Q: What does r2SCAN give for a (100) film of BaZn2InSn (about 9 Å thick (on the ordered crystal's own axes), with Tl for the outermost In)?
A: The work function Φ is 3.5 eV.

Q: What does GAM give for a (100)-oriented CdSnWO6 surface (P42nm) (9.7-Å-thick slab) (remark: doubtful: it includes the strain energy of another functional's geometry)?
A: The surface energy is 0.6 J/m².

Task: estimate the r2SCAN result for Mg2Hg2SeTe3 (Cm).
Answer: a-axis length 7.863 Å, unit-cell parameter b 4.553 Å, lattice constant c 14.77 Å, crystallographic density Dx 5.726 g/cm³, ⟨dNN⟩ 2.736 Å and mean interatomic distance between selenium and its 4 nearest neighbouring atoms 2.702 Å

Task: estimate the MACE-MPA-0 (machine-learned potential) result for substitutional Pb on the Pd site in PdAl2 (Fm-3m) (1 of 16 replaced).
Answer: ΔE_sub 2.8 eV

Q: What does DSH give for a neutral missing O atom (site 2 of 3) in K2LiBO3 (C2) (supercell of 28 atoms)?
A: The calculated largest Eg near the Fermi energy is 4.945 eV and the calculated HOMO-LUMO gap is 4.945 eV.

Task: estimate the PBEsol result for substitutional Zn on the Li site (site 3 of 3) in lithium orthotantalate (P2/c) (1 of 12 replaced).
Answer: a-axis length 5.124 Å, unit-cell parameter b 6.034 Å, lattice constant c 5.131 Å, mean dopant–neighbour distance over the 6 closest atoms 2.118 Å and ΔV/V (per-atom volumes) 1.013 %

Task: estimate the HSEsol result for substitutional Se on the S site (site 1 of 4) in TiMo2TaS8 (P-6m2) (dopant: Se, 4.17%).
Answer: density of states N(E) averaged over approximately EF ± 0.4 eV 0.214 states/eV per atom

Task: estimate the r2SCAN result for a neutral missing Pt atom in BaPtN (P42/mmc) (supercell of 24 atoms).
Answer: average nearest-neighbor outward relaxation at the defect site 0.038 Å and maximum displacement of a host atom from its unrelaxed position 0.055 Å

Q: What does PBEsol give for a neutral Mo vacancy in Ti3Mo2Co (P4/mmm) (24-atom cell, from the pure elements)?
A: The E_f is 1.9 eV.

Q: What does HSE06 give for Y5Ge4 (C2/m)?
A: The average volume per atom is 24 Å^3/atom.
In the lab, Y5Ge4 (Pnma) shows a volume of 24.04 Å³/atom (298 K, diffraction).

Task: estimate the MEAM (force field) result for a (001)-oriented NiPt surface (I41/amd) (5.7-Å-thick slab).
Answer: surface energy 2.1 J/m²

Q: What does PBEsol give for a (100)-oriented CaYSe2F surface (P4/nmm) (7.9-Å-thick slab)?
A: The IP is 4.9 eV.

Task: estimate the SevenNet-0 (machine-learned potential) result for a (10-10)-oriented SrSn2Se3 surface (P-3m1) (7.4-Å-thick slab).
Answer: surface energy 0.3 J/m²

Q: What does PET-OMat-S (machine-learned potential) give for Rb2K4SbBi (P-6m2)?
A: The arithmetic mean of the Voigt and Reuss shear moduli is 5.00 GPa, the polycrystalline Young's modulus (Hill) is 12.78 GPa, the elastic stiffness constant C11 is 17.56 GPa, the elastic stiffness constant C12 is 9.50 GPa, the elastic stiffness constant C13 is 2.04 GPa and the elastic stiffness constant C33 is 24.12 GPa.

Q: What does PBEsol+U+D3 give for Cu substituting for Mg in MgHgO2 (R-3m) (1 in 13)?
A: The M_tot per cell is 1 μB and the largest atomic spin magnetic moment is 0.618 μB.

Task: estimate the PET-OMAD-S+D3(BJ) (machine-learned potential) result for CdZn2Se2Te (P3m1).
Answer: bulk modulus B0 58 GPa

Task: estimate the PET-OMat-S (machine-learned potential) result for Pt2Cu5Ge (Pbam) (remark: without LO-TO splitting).
Answer: highest-frequency Γ mode without LO–TO splitting 219 cm^-1

Q: What does r2SCAN give for a film, in (101) orientation, of RhAuIn4 (film thickness ~7 Å, {111}-oriented with respect to the parent cubic axes, Al in place of the outermost In) (remark: doubtful)?
A: The density of states N(E) averaged over approximately EF ± 0.2 eV is 0.568 states/eV per atom.

Q: What does MACE-MPA-0 (machine-learned potential) give for substitutional Zr on the Ti site (site 1 of 2) in HfTi2VN4 (P4mm) (1 of 8 replaced)?
A: The ΔE_sub is 0.4 eV.

Q: What does HSE06+D3(BJ) give for HfZr2S2Te3Se (Cm)?
A: The density of states N(E) averaged over approximately EF ± 0.4 eV is 0.130 states/eV per atom.

Q: What does HSE06 give for a neutral Mo-on-Hf antisite in HfTiMoCu (P4mm) (32-atom cell, from the pure elements) (remark: doubtful: it includes the strain energy of another functional's geometry)?
A: The E_f is 0.7 eV.

Task: estimate the r2SCAN result for the (100) surface of Ti2Mo3 (C2/m) (19.0 Å film).
Answer: surface energy 2.4 J/m²

Q: What does HSE06 give for a (010)-oriented PtGeSb surface (P21/c) (9.7-Å-thick slab)?
A: The calculated electronic band gap is 0.0 eV.

Q: What does r2SCAN+SOC give for LaYGeSe (R3m) (remark: doubtful: it includes the strain energy of another functional's geometry)?
A: The heat of formation is -1.6 eV/atom.

Q: What does PBEsol give for a neutral missing C atom (site 6 of 6) in W3MoSi2C6 (P3m1) (48-atom supercell, referenced to the pure elements)?
A: The E_f is 0.3 eV.

Q: What does HISS give for a (11-20)-oriented Mo3Ru2Ni surface (P-6m2) (4.1-Å-thick slab) (remark: doubtful: it includes the strain energy of another functional's geometry)?
A: The surface energy is 2.7 J/m².

Q: What does TM give for half-Heusler TiNiSb?
A: The density of states N(E) averaged over approximately EF ± 0.4 eV is 1.147 states/eV per atom.

Q: What does HSE06 give for the (001) surface of PbZrO3 (P21/c) (11.3 Å film)?
A: The calculated minimum direct band gap is 4.240 eV.

Q: What does AM05 give for CdHgZn6TeSe7 (Cm) (remark: doubtful: it includes the strain energy of another functional's geometry)?
A: The mixing energy relative to CdHgZn6Te8 and CdHgZn6Se8 in the Cm structure is 10.38 meV per atom.

Q: What does vdW-DF3-opt1 give for the (0001) surface of Mn (P63/mmc) (5.9 Å film)?
A: The density of states N(E) averaged over approximately EF ± 0.2 eV is 1.867 states/eV per atom.

Q: What does MS-B86bl give for a (100)-oriented YNi2SiP surface (I4mm) (3.9-Å-thick slab) (remark: doubtful: it includes the strain energy of another functional's geometry)?
A: The surface energy is 1.7 J/m².

Q: What does PET-OMat-S (machine-learned potential) give for neutral antisite Mg on the Zr sublattice (12-fold site) in MgZr6N (P-1) (24-atom supercell, referenced to the pure elements)?
A: The E_f is 0.6 eV.